Computed values

| Formula | Symmetry | System | Functional | Remark | Result | lab value |
|---|---|---|---|---|---|---|
| SnInAu2Ba | I-4m2, no. 119 | - | HSE06 | - | DOS within ~0.2 eV of EF 0.417 states/eV per atom | - |
| C | Fd-3m | -1.5% biaxial strain in the (110) plane | PBEsol | - | lowest q = 0 optical phonon frequency ν_opt (minus sign if imaginary) 1318 1/cm; average high-frequency dielectric constant 5.838; static refractive index n(0) averaged over directions 2.416 | unstrained C (Fd-3m): electronic permittivity 5.7; unstrained C (diamond, Fd-3m): refractive index 2.417 (white light) |
| GaCdSbS | R3m, no. 160 | (11-20)-plane biaxial strain: -2.4%, cell clamped out of plane | HSE03 | - | calculated Eg^dir 0.773 eV | - |
| AuAg2Pd6Mg3 | C2/m, no. 12 | - | EAM (force field) | doubtful: it relaxed to a cell whose proportions differ from the given one's by over 8% | bulk modulus B0 114 GPa | - |
| 1T-palladium diselenide | P-3m1, no. 164 | under 15 GPa | HSE12s | - | lowest q = 0 optical phonon frequency ν_opt (minus sign if imaginary) 110.8 1/cm | - |
| LiBaInSb2 | I-4m2 | - | PBEsol | - | elastic constant C44 12.12 GPa; Hill-averaged Poisson ratio 0.305; longitudinal sound velocity vl (polycrystalline) 3.235 km/s; shear sound speed (polycrystalline) 1.715 km/s; Debye temperature ΘD from the average sound velocity 185.5 K | - |
| CuScOSe | P4/nmm, no. 129 | with the lattice vectors of ScCuOS | DD-RSH-CAM | - | calculated energy gap 2.8 eV | - |
| SrMgSi3 | I-4m2 | - | PET-MAD-S 1.6 (machine-learned potential) | - | cell volume per atom 21 Å3/atom | - |
| Ga2Co3Ge | Cmmm, no. 65 | - | PET-OMat-S (machine-learned potential) | - | lowest q = 0 optical phonon frequency ν_opt (minus sign if imaginary) 99.13 1/cm | - |
| CsHSe | Ama2 | - | MGGAC | - | effective mass of electrons 0.56 m0 | - |
| Zr5Hg | P4/mmm | on the lattice of Zr5Zn | r2SCAN | - | lowest q = 0 optical phonon frequency ν_opt (minus sign if imaginary) 61.55 1/cm | - |
| Ti3MoGe2 | P-3m1 | - | HISS | - | calculated energy gap 0.0 eV | - |
| Zn2CdSe3 | Imm2, no. 44 | under 2 GPa | mBJ | - | calculated energy gap 2.4 eV | - |
| IrHfLiGe | F-43m, no. 216 | - | vdW-DF-cx | - | cell volume per atom 15 Å3/atom | - |
| ordered Mg0.25Cd0.75S | P-43m, no. 215 | biaxially strained by -2.4% in the (001) plane | PET-OMat-S (machine-learned potential) | without LO-TO splitting | highest phonon wavenumber at q = 0 (without LO–TO splitting) 330 1/cm | - |
| Ti2GaN | R3m | - | MS2 | - | calculated energy gap 0.0 eV | - |
| Mg2Si2P3Bi | C2, no. 5 | - | MS1 | - | effective mass of electrons 0.32 m0 | - |
| NbAs2 (niobium diarsenide) | C2/m, no. 12 | biaxially strained by +3% in the (100) plane | rev-vdW-DF2 | without LO-TO splitting | highest phonon wavenumber at q = 0 (without LO–TO splitting) 270 1/cm | unstrained NbAs2 (monoclinic, C2/m): highest zone-centre phonon 300 cm⁻¹ (single crystal, 10 K, polarized Raman scattering) |
| Ag3SiF7 | Cm | +4.5% biaxial strain in the (100) plane | PBEsol | - | lattice constant b 7.397 angstrom; mean NN distance 1.882 angstrom; shortest F nearest-neighbour distance 1.677 angstrom; maximum first-shell F–neighbour separation r_max 2.269 angstrom | - |
| ZnCdMg2O4 | P-4m2, no. 115 | - | PBEsol | - | effective mass of electrons 0.24 m0 | - |
| HfZrGe2Sb2 | Imma | - | PET-OMAD-S (machine-learned potential) | - | cell volume per atom 20 Å3/atom | - |
| Zn3HgCdSe5 | Imm2, no. 44 | - | PBEsol | - | effective mass of electrons 0.05 m0 | - |
| GaSeF | R3m, no. 160 | under 6 GPa | r²SCAN+D3(BJ) | - | lowest q = 0 optical phonon frequency ν_opt (minus sign if imaginary) 125.8 1/cm | - |
| MgNiCo2N | P4/mmm, no. 123 | - | LDA | doubtful: it includes the strain energy of another functional's geometry | E_form -0.3 eV per atom | - |